Simulation summary

At the HSE06 level, Cu₆SnMoSe₄S₄ [Imm2] shows an average volume per atom of 21.5 Å³ per atom.

According to PET-OMat-S (machine-learned potential), YO (yttrium monoxide) [P6₃/mmc] has an average volume per atom of 14.3 Å³ per atom.

According to rev-vdW-DF2, hafnium tin sulfide (HfSnS₄) [P3m1] has an average volume per atom of 22.6 Å³ per atom.

According to r2SCAN, Ga7P2As3Sb2 [R3m] has an average volume per atom of 23.7 Å³ per atom.

At the PBEsol level, Cs₂Cd₂SSe₂ [C2/m] shows an average volume per atom of 32.5 Å³ per atom.

At the r2SCAN level, ordered GaP₀.₈Sb₀.₂ [Cm] shows an average volume per atom of 21.7 Å³ per atom.

At the MACE-MPA-0 (machine-learned potential) level, Sc₈Zr₂MgZn intermetallic [I4/mmm] shows an average volume per atom of 23.2 Å³ per atom.

At the BEEF-vdW level, InSbCl₆ [P312] shows an average volume per atom of 30.8 Å³ per atom.

According to HSE06+D3(BJ), NbTe₂Br₂ [P1̄] has an average volume per atom of 27.3 Å³ per atom.

According to HISS, ScSnIO6 [P312] has an average volume per atom of 14.1 Å³ per atom.

According to r2SCAN, FeGe₂ (iron digermanide) [Fmmm] has an average volume per atom of 14.3 Å³ per atom.

According to MS0, B4P2NSb [P-4m2] has an average volume per atom of 11.5 Å³ per atom.

At the PBEsol+D3 level, rubidium lithium zinc oxide (RbLiZnO₂) [I4̄m2] shows an average volume per atom of 13.5 Å³ per atom.

In the lab, unstrained Bi2Te3 (R-3m) shows a volume of 33.95 Å³/atom (diffraction). According to GFN1-xTB (tight binding), rhombohedral bismuth telluride [R3̄m] (+3% uniaxial deformation along [112̄0]) has an average volume per atom of 30.3 Å³ per atom.

According to PET-MAD-S 1.6+D3(BJ) (machine-learned potential), P₂Se [P2₁/m] (biaxial ε_∥ = +1.5%, (001) plane) has an average volume per atom of 21.4 Å³ per atom.

At the SCAN level, Hf2MoIn [P4/mmm] (at 2 GPa) shows an average volume per atom of 19.3 Å³ per atom.

At the r2SCAN level, Ti₃Cu₂Al intermetallic [P4/mmm] shows an average volume per atom of 14.7 Å³ per atom.

According to r2SCAN, tantalum tungsten molybdenum phosphide (TaW₂MoP₄) [C2] has an average volume per atom of 14.8 Å³ per atom.

At the LDA level, Ga₃AlAs₂Sb₂ [R3m] (-2% uniaxial deformation along [11̄00]) shows an average volume per atom of 24.9 Å³ per atom.

At the r2SCAN level, ordered SnSe₀.₅Te₀.₅ [Pmm2] shows an average volume per atom of 30.6 Å³ per atom.

In experiments on HfSi (Pnma), the volume is 16.97 Å³/atom (diffraction). At the r2SCAN level, FeB-type HfSi [Pnma] shows an average volume per atom of 16.9 Å³ per atom.

According to PBEsol, barium ruthenium oxide (BaRu₂O₆) [P3̄1m] has an average volume per atom of 14.5 Å³ per atom.

In experiments on Al2O3 (R-3c), the volume is 8.47 Å³/atom (diffraction). According to r2SCAN, Al₂O₃ (alumina) [Pnma] has an average volume per atom of 10.7 Å³ per atom.

At the r2SCAN level, potassium silver iridium chloride (K₂AgIrCl₆) [P3̄m1] (+0.5% uniaxial deformation along [11̄00]) shows an average volume per atom of 27.9 Å³ per atom.